Computed values

K2BaMnV2O8 (space group P-3m1)
functional: MACE-MPA-0 (machine-learned potential)
average volume per atom: 16 Å3/atom
observed: volume = 15.02 Å³/atom (293 K, diffraction)

Sc6TeSe (space group Amm2), +2% biaxial strain in the (001) plane
functional: PBEsol
average volume per atom: 22 Å3/atom

CaB2F8 (space group P-3m1), +0.8% biaxial strain in the (0001) plane
functional: r2SCAN0
computed minimum direct band gap: 11.47 eV

Sc2AsSb (space group Fd-3m)
functional: revTPSS
remark: doubtful: it includes the strain energy of another functional's geometry
energy relative to the ordered P4/mmm structure: -48.90 meV/atom

LaYNi4Ga2 (space group P-6m2)
functional: HSE12s
second-order elastic constant C33: 127.4 GPa
second-order elastic constant C44: 24.85 GPa
Poisson's ratio from the Hill-averaged bulk and shear moduli: 0.330
v_L (polycrystal): 4.438 km s⁻¹
isotropic aggregate V_S: 2.234 km s⁻¹
Θ_D (elastic): 289.3 K

MgCuZn2O4 (space group I-42m), on the lattice of MgCdZn2O4
functional: r²SCAN
magnetization M: 0.1 μB per atom

ZnGe3C2 (space group P3m1)
functional: r²SCAN
mass per unit volume: 5.500 g/cc
nearest-neighbor distance averaged over all atoms: 1.954 angstrom
length of lattice vector a: 3.459 angstrom
c: 8.956 angstrom
⟨d⟩ from the Zn site to its 3 NNs: 2.071 angstrom

ZnIn2Se4 (space group P-42m)
functional: HSE06
bulk modulus: 37 GPa

Hg2PoTe (space group P4/mmm), +2% uniaxial strain along [110]
functional: PET-MAD-S 1.6 (machine-learned potential)
average volume per atom: 30 Å3/atom

D022-type Ni3Al
functional: BEEF-vdW
enthalpy of formation: -0.4 eV per atom
observed: Ni3Al (L1_2, Pm-3m): formation enthalpy = -36.6 kcal/mol, or -0.397 eV/atom

MnAu3Mg (space group P21/m)
functional: r²SCAN
⟨d⟩ from the Mg site to its 12 NNs: 2.920 angstrom

Ni2AgSn2 (space group I4_1/amd)
functional: PBE
largest on-site spin moment: 0.000 Bohr magnetons

Fe3Au5CoNi (space group Pm)
functional: PET-OMat-S (machine-learned potential)
lowest zone-center optical phonon frequency (negative if imaginary): 63.91 cm-1

SrMg5 (space group P6/mmm)
functional: HSE12s
computed energy gap: 0.0 eV

V5S4Se6 (space group P3m1), -1.2% uniaxial strain along [1-100]
functional: LDA
computed energy gap: 0.0 eV

Y2TaNbPb2 (space group P-4m2)
functional: HSE06
bulk modulus: 96 GPa

Rb2CaPbBr6 (space group Fm-3m), on the lattice of Cs2CaPbBr6
functional: HSE06
m_e*: 0.44 m_e

LiAlSe2 (space group R3m)
functional: PBEsol
m_e*: 0.18 m_e

ZrTaCrC (space group P-6m2)
functional: PET-OMat-S (machine-learned potential)
average volume per atom: 15 Å3/atom

Ta3VCo2 (space group Fmm2), +1.5% uniaxial strain along [001], other dimensions held
functional: optB88-vdW
DOS near E_F (about ±0.2 eV): 0.945 states/eV per atom

ZrTi2Se6 (space group C2/m), +2% biaxial strain in the (001) plane
functional: r2SCAN+D3(BJ)
d_max from Se to its first coordination shell: 2.673 angstrom
out-of-plane strain normal to (001): -1.919 %

ZrTa2Fe3 (space group P4/mmm), spins alternating (100) planes
functional: r²SCAN
DOS near E_F (about ±0.4 eV): 0.728 states/eV per atom
largest on-site spin moment: 1.547 Bohr magnetons
energy relative to the ferromagnetically initialized state: -1.23 meV per Fe atom

Zr2Zn3Al3 (space group Pmmm)
functional: PET-MAD-S 1.6 (machine-learned potential)
remark: without LO-TO splitting
highest optical phonon frequency at Γ: 334 cm-1

PF3 (space group Ama2)
functional: r2SCAN+D4
m_e*: 1.87 m_e